{"compound": "NaSn6U", "space_group": "#225", "method": "GGA-PBE", "V/N [A^3/atom]": 25.5}
{"compound": "Co3Ir2Mn3Zr2", "space_group": "#166", "method": "r²SCAN", "formation enthalpy [eV atom⁻¹]": -0.44}
{"compound": "Mn3Rh4Sb3", "space_group": "#44", "method": "r²SCAN+rVV10", "theoretical density [g/cm³]": 9.09, "cohesive energy Ec [eV atom⁻¹]": 4.72, "total DOS at the Fermi energy [per eV per atom]": 0.373}
{"compound": "RbAg2NbS4", "space_group": "C2", "method": "r²SCAN", "magnetic moment [μB/atom]": 0.00}
{"compound": "LiNi4O8", "space_group": "#8", "method": "r²SCAN", "theoretical density [g/cm³]": 5.20, "decomposition energy ΔEd (compound minus competing phases) [meV atom⁻¹]": 71, "cohesive energy Ec [eV atom⁻¹]": 4.37}
{"compound": "scheelite thorium orthogermanate", "measured": "ThGeO4 (I41/amd): volume = 14.24 Å³/atom (diffraction)", "method": "PBE0", "V/N [A^3/atom]": 12.7}
{"compound": "BCrF5", "space_group": "#15", "method": "r²SCAN+rVV10", "theoretical density [g/cm³]": 2.96, "decomposition energy ΔEd (compound minus competing phases) [meV atom⁻¹]": 33, "cohesive energy Ec [eV atom⁻¹]": 4.98}
{"compound": "Th3Pt3Bi4", "space_group": "I4mm", "method": "r²SCAN", "theoretical density [g/cm³]": 13.15, "decomposition energy ΔEd (compound minus competing phases) [meV atom⁻¹]": 359, "cohesive energy Ec [eV atom⁻¹]": 5.07, "total DOS at the Fermi energy [per eV per atom]": 0.83}
{"compound": "CdGeI4", "space_group": "#12", "method": "HSE06", "calculated band-gap energy [eV]": 2.72}
{"compound": "BaO6Si2Sr", "space_group": "#4", "method": "r²SCAN", "shear modulus μ [GPa]": 33, "elastic modulus (E) [GPa]": 84}
{"compound": "C2PTa3", "space_group": "#194", "method": "r²SCAN", "calculated band-gap energy [eV]": 0.00}
{"compound": "Ca2Ni5Zn5", "space_group": "#65", "method": "r²SCAN", "shear modulus μ [GPa]": 52, "elastic modulus (E) [GPa]": 135}
{"compound": "KLaMg2Pb2", "space_group": "P4/nmm", "method": "r²SCAN", "V/N [A^3/atom]": 31.6}
{"compound": "scheelite-type barium molybdate(VI)", "space_group": "#88", "method": "r²SCANh", "magnetic moment [μB/atom]": 0.00}
{"compound": "Ba2NH", "space_group": "R-3m", "measured": "volume = 23.97 Å³/atom (293 K, diffraction)", "method": "r²SCAN", "V/N [A^3/atom]": 24.0}
{"compound": "LaCuZn", "space_group": "P63/mmc", "system": "no spin", "method": "r²SCAN", "theoretical density [g/cm³]": 6.89, "cohesive energy Ec [eV atom⁻¹]": 3.38, "total DOS at the Fermi energy [per eV per atom]": 0.766}
{"compound": "Co3P", "space_group": "Cmcm", "method": "r²SCAN", "largest atom-resolved magnetic moment [Bohr magnetons]": 1.57, "spontaneous magnetization [T]": 0.00, "abs((N_↑ − N_↓)/(N_↑ + N_↓)) at EF [%]": 0.0, "FM stabilisation energy against the most favourable competing order [meV per magnetic atom]": -7}
{"compound": "KV4O5", "space_group": "P1", "method": "r²SCAN+U", "formation enthalpy [eV atom⁻¹]": -2.14}
{"compound": "Dy2F4S", "space_group": "#71", "method": "GGA-PBE", "V/N [A^3/atom]": 16.7}
{"compound": "Cs2O2Pd", "space_group": "#71", "method": "GGA-PBE", "formation enthalpy [eV atom⁻¹]": -0.87}
{"compound": "KNiO2", "space_group": "#12", "method": "r²SCAN+U+rVV10", "V/N [A^3/atom]": 11.6}
{"compound": "O6Sr2TaTl", "space_group": "#87", "method": "r²SCAN", "optical dielectric constant calculated with r2SCAN": 4.62}
{"compound": "TiMnRh2", "space_group": "Fm-3m", "method": "r²SCAN", "theoretical density [g/cm³]": 8.94, "cohesive energy Ec [eV atom⁻¹]": 5.46, "total DOS at the Fermi energy [per eV per atom]": 0.29}
{"compound": "N2O4Sr", "space_group": "#2", "method": "HSE06", "calculated band-gap energy [eV]": 4.46}
{"compound": "Ca2F6Ti", "space_group": "#164", "method": "r²SCAN", "largest atom-resolved magnetic moment [Bohr magnetons]": 1.44, "spontaneous magnetization [T]": 0.00, "FM stabilisation energy against the most favourable competing order [meV per magnetic atom]": -4}
{"compound": "F6FeKPd", "space_group": "#131", "method": "r²SCAN linear response, mean field", "molecular-field Néel point from a linear-response calculation [K]": 781}
{"compound": "AgCu2K3O6", "space_group": "#2", "method": "r²SCAN+rVV10", "theoretical density [g/cm³]": 4.36, "cohesive energy Ec [eV atom⁻¹]": 3.66}
{"compound": "beryllium ferrite", "space_group": "#227", "method": "PBE+U", "magnetic moment [μB/atom]": 0.00}
{"compound": "Fe2RhGe", "space_group": "F-43m", "method": "r²SCAN", "E_AFM − EFM at the same geometry [meV per magnetic atom]": 145.9, "change in E_AFM − EFM per 1% volume expansion [meV per magnetic atom]": -2.86, "excess volume ΔV/V of the FM configuration over the antiparallel configuration [%]": -0.94, "ratio of magnetic moment magnitudes, parallel to antiparallel spin order": 1.02}
{"compound": "ClCsLaTe2", "space_group": "#164", "method": "r²SCAN+rVV10", "V/N [A^3/atom]": 42.5}
{"compound": "NbTeICl2", "space_group": "P2/c", "method": "r²SCAN+D4", "magnetic moment [μB/atom]": 0.00}
{"compound": "tantalum carbosulfide", "space_group": "#156", "method": "r²SCAN+rVV10", "V/N [A^3/atom]": 15.9}